As measured, CeIr2Si2 (I4/mmm) has a volume of 17.00 Å³/atom (diffraction). CeIr2Si2 in I4/mmm was studied in r²SCAN, where its cell volume per atom equals 17.0 Å³ per atom.
Within r²SCAN+rVV10, YLaAsSe in #160 is found to have a theoretical E_gap of 0.00 eV.
Ag2Hg2Te3O12 in P21/c was studied in r²SCAN, where its theoretical E_gap equals 0.55 eV.
ZrUBa3S6 in #167 was studied in r²SCAN+rVV10 shifted to the HSE06 gap, where its index of refraction at 589 nm for light polarized perpendicular to the c-axis equals 2.31 and its c-axis refractive index at 589 nm equals 1.58.
IrCa2Ge3 in #69 was studied in r²SCAN, where its avg. Bader charge (Ca) equals 1.44 e, its avg. Bader charge (Ir) equals -1.41 e and its avg. Bader charge (Ge) equals -0.49 e.
Sn2InMg in #123 was studied in r²SCAN, where its ⟨V_Bader⟩(Mg) equals 8.5 Å^3, its ⟨V_Bader⟩(In) equals 26.8 Å^3 and its ⟨V_Bader⟩(Sn) equals 32.5 Å^3.
AgFe2I6Cl2 in P-3 was studied in r²SCAN+U+rVV10, where its theoretical E_gap equals 0.00 eV.
CuGdOTe in #129 was studied in r²SCAN, where its me* in the ab plane equals 2.4 mₑ and its conduction-band effective mass along c equals 0.91 mₑ.